Calculated properties

- 4H-ZnS, temperature: 300: Boltzmann equation in r²SCAN orientationally averaged κ$_{lat}$ at 300 K from r2SCAN 30.9 W/(m·K), lattice contribution to the thermal conductivity along the least conducting axis at 300 K, calculated by solving the BTE with the r²SCAN functional 30.05 W/(m·K), highest-to-lowest directional ratio of lattice thermal conductivity κ$_{l}$ at 300 K obtained by solving the BTE with r2SCAN force constants 1.04, r2SCAN Boltzmann-equation mean phonon linewidth relative to frequency at 300 K 1.83 %, off-diagonal fraction κ$_{OD}$/κ$_{L}$ at 300 K (BTE, r2SCAN) 0.52 %; vs observed: ZnS (F-43m): thermal conductivity 27 W/(m K) (300 K)